Calculated properties

1. Ag2HgSiTe3Se (space group Cm): HSE calculated band gap 0.93 eV
2. Ni8Ta5 (space group R-3m, No. 166): r²SCAN average volume per atom 13.3 Å3/atom
3. Mo3Ir5 (space group Amm2): r²SCAN net magnetization 0.00 μ_B/atom
4. NaCsTe (space group P4/nmm, No. 129), (100) surface: HSE06, as a correction to r2SCAN+rVV10 HSE06 depth of the valence band maximum below the vacuum level 4.21 eV, E_vac − EC (HSE06) 1.11 eV
5. AlFe2Tb (space group P-3m1, No. 164): r²SCAN (remark: 4f moments left out) site magnetic moment (max.) 2.70 Bohr magnetons, spontaneous magnetization 0.75 T, magnitude of the spin polarisation of the Fermi-level density of states 27 %, energetic preference for ferromagnetism over the lowest-lying alternative ordering 11 meV per magnetic atom
6. CuAl3As2Se2 (space group P-4m2): r²SCAN formation energy -0.68 eV per atom
7. SrGeSe2 (space group P21/c, No. 14): HSE average volume per atom 29.0 Å3/atom
8. CsBaBi (space group Pnma), (011) surface: r2SCAN+rVV10 surface energy 0.41 J m⁻²
9. ZrHf4N5 (space group I4/m, No. 87): r²SCAN bulk modulus K 278 GPa
10. W2CuTbO8 (space group P-1, No. 2), (10-1) surface: r²SCAN surface energy 0.59 J m⁻²
11. SnBeCu2Te4 (space group I-4, No. 82): r2SCAN+rVV10 average volume per atom 26.7 Å3/atom
12. CuYBaSe3 (space group Cmcm, No. 63): HSE net magnetization 0.00 μ_B/atom
13. Cr3FeZn2O8 (space group R-3m, No. 166): r2SCAN+U density 5.35 g cm⁻³, formation energy ΔEcp relative to the most competing phases 1 meV per atom
14. PdTb6Se5 (space group C2/m, No. 12), (131) surface: r²SCAN surface energy 0.70 J m⁻²
15. FeB4 (space group Pnnm): r2SCAN+rVV10 bulk modulus K 286 GPa [experiment: bulk modulus = 252 GPa (orthorhombic Pnnm, 300 K, single crystal X-ray diffraction in diamond anvil cell)]
16. CdCu2GeTe2S2 (space group Fmm2, No. 42): derived from HSE06, and from the study of doping limits (r2SCAN+rVV10, against HSE06's band edges) energy difference between the n-type and p-type doping limits 0.62 eV
17. Al2Ru3Si4 (space group Cmcm, No. 63): r²SCAN bulk modulus K 201 GPa
18. Al4CaS7 (space group Pmn21, No. 31): r²SCAN net magnetization 0.00 μ_B/atom
19. Hf3Fe2Si3 (space group Cmcm): DFT-LDA average volume per atom 14.5 Å3/atom
20. Sn2Ni4Sm (space group I4/mcm, No. 140): r²SCAN density 9.10 g cm⁻³, formation energy ΔEcp relative to the most competing phases -3 meV per atom, density of states at the Fermi level 0.58 per eV per atom
21. CoTiLiSi (space group F-43m, No. 216), (110) surface: r²SCAN adsorption energy of the undissociated H2 molecule with the r²SCAN meta-GGA -0.06 eV
22. AlZnON (space group Pmn21, No. 31): HSE calculated band gap 3.64 eV
23. FeBa3SbO7 (space group Cmcm, No. 63), element: Li: r2SCAN+U average binding energy Eb of Li inserted into the lattice voids 0.64 eV, V_avg for Li intercalation 0.64 V, relative volume change on filling with lithium 16.2 %, energy above competing phases after full Li insertion 65 meV per atom
24. RbCdAuS2 (space group Pcca), (100) surface: r²SCAN ionization energy 2.90 eV
25. fcc Co: r²SCAN bulk modulus K 213 GPa [experiment: bulk modulus = 187 GPa (fcc)]
26. Ta2Se (space group P-3m1, No. 164): vdW-DF-cx average volume per atom 19.4 Å3/atom [experiment: Ta2Se (P4/nmm): volume = 18.67 Å³/atom (diffraction)]
27. Dy2PbTe4 (space group Pnma, No. 62): r2SCAN+rVV10 density 7.32 g cm⁻³, formation energy ΔEcp relative to the most competing phases 36 meV per atom
28. CaV3O8 (space group C2/m), (101) surface: r2SCAN+U surface energy 0.46 J m⁻²
29. Ni6Ca2As5 (space group C2/m, No. 12): r²SCAN formation energy -0.53 eV per atom
30. Rh5Ta2Ge (space group Pbam, No. 55): r²SCAN transport spin polarisation Pt (negative for minority spin) 0.00 %, minimum plasma frequency over all directions 2.44 eV, intraband plasma frequency maximised over crystal directions 2.69 eV, product of bulk resistivity and electron mean free path 19.1 10⁻¹⁶ Ω m², product of bulk resistivity and mean free path along the most favourable axis 18.8 10⁻¹⁶ Ω m², product of bulk resistivity and mean free path along the least favourable axis 19.6 10⁻¹⁶ Ω m²
31. Gd2SrO4 (space group Pnma, No. 62), S_i: r²SCAN (remark: with one O atom pushed out of its site) binding energy (BE) of one additional S atom -2.41 eV, volume occupied by a single inserted S atom 29.3 Å^3
32. Zr2SiAsSe2 (space group P-4m2): r²SCAN formation energy -1.20 eV per atom